Calculated properties

Compound & Symmetry & Case & lab value & Method & Computed band gap [eV] \\
\hline
Ta2Ag & P4/nmm & - & - & HISS+SOC & 0.00 \\
RbNaZrF$_{6}$ & P312, trigonal & - & - & DFT (r2SCAN) & 7.89 \\
ordered CaSe$_{0.8}$Te$_{0.2}$ & I4/m, tetragonal & -3% biaxial strain in the (001) plane, other dimensions held & - & r2SCAN+D3(BJ)-ATM & 2.14 \\
ZrCoPtZn & F$\bar{4}$3m, cubic & on the lattice of ZrCoNiZn & - & MS-B86bl & 0.00 \\
ZrTaAlC & P6$_{3}$mc, hexagonal & - & - & HSE12 & 0.00 \\
ordered GeS$_{0.2}$Se$_{0.2}$Te$_{0.6}$ & Cm & -1% (001) biaxial strain & - & HISS+SOC & 0.65 \\
InGa$_{2}$AlO$_{6}$ & R$\bar{3}$, rhombohedral & at 10 GPa & - & hybrid DFT (HSE06) & 4.78 \\
MgZnCd$_{5}$Te$_{7}$ & Cm, monoclinic & - & - & hybrid DFT (HSE06) & 1.76 \\
MgLa$_{2}$Al$_{7}$ & P$\bar{4}$m2, tetragonal & - & - & DFT (r2SCAN) & 0.00 \\
SrGa2O4 & Pnma & on the lattice of SrAl2O4 & unstrained SrGa2O4 (phase not stated): optical gap 4.7 eV (optical absorption) & hybrid DFT (HSE06) & 5.59 \\
Ca2SnSiAs4 & I-4 & - & - & WC & 0.98 \\
K$_{2}$PBr$_{5}$ & I4mm, tetragonal & on the lattice of K2PCl5 & - & DD-RSH-CAM & 3.78 \\
RuPt$_{2}$Li & P4/mmm, tetragonal & on the lattice of RuPt2Au & - & hybrid DFT (HSE06) & 0.00 \\
ZnAl$_{4}$Sb$_{4}$S & R3m, rhombohedral & +3.38% shear strain between [0001] and [1-100] & - & r2SCAN+D3(BJ)-ATM & 0.70 \\
La$_{2}$CP$_{3}$ & Imm2, orthorhombic & on the lattice of La2B3C & - & optB88-vdW & 0.00 \\
Sc$_{3}$Zr$_{3}$Ru$_{3}$CuPt$_{2}$ & Imm2, orthorhombic & - & - & N12 & 0.00 \\
KTlH$_{2}$F$_{4}$ & I422, tetragonal & - & - & B3LYP & 6.30 \\
IrZn$_{2}$ & Fm$\bar{3}$m, cubic & - & IrZn2 (phase not stated): band gap 0 eV (a metal, no gap) & DFT-PBEsol & 0.00 \\
RuAl3 & Pm-3n & - & - & DFT-PBEsol & 0.00 \\
Al3NO3 & R-3m & - & - & HISS & 6.94 \\
Hg$_{3}$ZnSeTe$_{3}$ & Pmm2, orthorhombic & +2.4% biaxial strain in the (001) plane, other dimensions held & - & HISS & 0.54 \\
Cu3Au-type VIr$_{3}$ & - & - & - & HISS & 0.00 \\
K & Im-3m & +2% biaxial strain in the (001) plane, other dimensions held & unstrained K (Im-3m): band gap 0 eV (a metal, no gap) & hybrid DFT (HSE06) & 0.00 \\
CoTeO & P4/nmm, tetragonal & - & - & LDA+U & 0.00 \\
Hg6S5Se & C2/m & - & - & DFT-PBEsol & 0.00 \\
Sr$_{2}$Sc$_{3}$InO$_{8}$ & Cm, monoclinic & - & - & vdW-DF3-opt1 & 3.03 \\
YCd2SbO6 & R3 & on the lattice of YCd2AsO6 & - & DD-RSH-CAM & 5.37 \\
ordered Ba$_{0.5}$Ca$_{1.5}$Zn & P4mm, tetragonal & - & - & hybrid DFT (HSE06) & 0.00 \\
Sc$_{2}$InAl$_{2}$N$_{5}$ & C2/m, monoclinic & +2% biaxial strain in the (001) plane, other dimensions held & - & hybrid DFT (HSE06) & 2.94 \\
Ca4RuIrRh2N4 & Fmmm & - & - & r2SCAN+SOC & 0.00 \\
ordered Ga$_{0.25}$Al$_{0.75}$Sb & R3m, rhombohedral & - & - & hybrid DFT (HSE06) & 1.28 \\
TaPt$_{2}$ & Cmcm, orthorhombic & +3% shear strain between [001] and [100] & - & hybrid DFT (HSE06) & 0.00 \\